Simulation summary

Formula & Space group & System & Theory & Formation energy [eV per atom] & experiment \\
\hline
Cu$_{2}$K$_{2}$Se$_{4}$Ti & P222 & - & DFT (r2SCAN) & -1.09 & - \\
Ba$_{2}$Nb$_{2}$O$_{9}$Sr$_{2}$ & C2/c & - & r²SCANh & -3.19 & - \\
Al$_{2}$CaO$_{7}$Sb$_{2}$ & R32 & - & DFT (r2SCAN) & -2.51 & - \\
TbCuGe & P63/mmc & no spin & DFT (r2SCAN) & -0.78 & - \\
Li$_{4}$O$_{4}$Si & Cm & - & DFT (r2SCAN) & -2.50 & Li4O4Si (P21/m): formation enthalpy -543.2 kcal/mol (single crystal, 298 K) \\
Ru$_{2}$WZn & Fm$\bar{3}$m & - & DFT (r2SCAN) & -0.17 & - \\
α-quartz GeO2 & P3121 & - & hybrid DFT (HSE06) & -1.68 & formation enthalpy -550 kJ/mol (298 K, thermochemical tables) \\
Ba2AuAs & Fm-3m & - & DFT (r2SCAN) & -1.14 & - \\